DFT results

- MnPt₄Cu₃ (Pmmm): DFT (PBEsol) average DOS within approximately ±0.2 eV of the Fermi level 0.686 states/eV per atom, spin polarisation near the Fermi level 33.92 %, modulus of rigidity (Hill average) 79.70 GPa, VRH Young's modulus 213.4 GPa, maximum spin magnetic moment on a single atom 3.557 μB, Voigt-Reuss-Hill Poisson ratio ν_VRH 0.339
- Mg₃Cd₂HgSe₆ (P3m1): SG4 me* 0.09 m₀
- Sc3Sb2Te (P63/mmc), +1% uniaxial strain along [1-100]: r2SCAN meta-GGA theoretical energy gap 0.00 eV
- TaV₃Cu₂ (P1̄): r2SCAN meta-GGA cell volume per atom 13.6 Å^3/atom
- ordered Sc₀.₆In₀.₂Al₀.₂N (R3m), +1.5% biaxial strain in the (10-10) plane, other dimensions held: r2SCAN meta-GGA (remark: doubtful) me* 0.50 m₀
- Bi₃RuSc₂O₉ (P3̄m1): GAM average DOS within approximately ±0.4 eV of the Fermi level 0.303 states/eV per atom, spin polarisation near the Fermi level -64.97 %, maximum spin magnetic moment on a single atom 1.076 μB
- Fe₂CoGe (P4/mmm): rVV10 net magnetic moment μ 1.29 Bohr magnetons per atom [measured: Fe2CoGe (F-43m): saturation moment per atom 1.35 μB (polycrystal, 5 K, SQUID magnetometry at 5 T)]
- RbLi2BrCl2 (Immm), +0.8% uniaxial strain along [010]: N12-SX theoretical energy gap 6.10 eV
- CoNi2In (P4/mmm): DFT (PBEsol) density 9.547 g/cm^3, mean nearest-neighbour distance 2.487 angstrom, lattice parameter a 3.002 angstrom, c-axis lattice parameter 5.621 angstrom, In-site bond length averaged over the 12 nearest neighbours 2.740 angstrom
- Rb4HfS4 (I-42m), at 4 GPa: DFT-LDA theoretical energy gap 2.72 eV
- Zr₂N₂O (C2/m): DFT (PBEsol) theoretical smallest direct gap 1.989 eV
- SnSeS (P2/m): DFT (PBEsol) theoretical energy gap 0.00 eV [measured: SnSeS (alloy, P-3m1): band gap 1.59 eV (nanostructure, diffuse reflectance)]
- Ba3NiO4 (R-3c), +0.5% biaxial strain in the (0001) plane: rigid-ion Morse (force field) cell volume per atom 19.1 Å^3/atom
- ordered Mg₀.₅Zn₀.₅Se₀.₇₅Te₀.₂₅ (P3m1): r2SCAN meta-GGA (remark: without LO-TO splitting) top zone-centre optical mode 334 cm⁻¹
- Ir2NiCuAl6 (Amm2), at 5 GPa: vdW-DF-C09 average DOS within approximately ±0.2 eV of the Fermi level 0.329 states/eV per atom
- AgMnO₂ (P1̄): r2SCAN meta-GGA net magnetic moment μ 0.00 Bohr magnetons per atom